[SevenNet-0 (machine-learned potential)] LaKO2 in P63/mmc: volume = 22.3 Å^3/atom [lab value: LaKO2 (R-3m): volume 18.49 Å³/atom (diffraction)]
[revTPSS] Hf2Au in I4/mmm, under uniaxial strain of -2.25% in the [100] direction: volume = 19.7 Å^3/atom [lab value: unstrained Hf2Au (I4/mmm): volume 20.19 Å³/atom (diffraction)]
[DFT-PBE] Mg3CdZn2O6 in P3m1, under uniaxial strain of +0.5% in the [11-20] direction: volume = 13.0 Å^3/atom
[DFT-PBEsol] ordered Hf0.75Zr0.25O2 in C222: volume = 13.9 Å^3/atom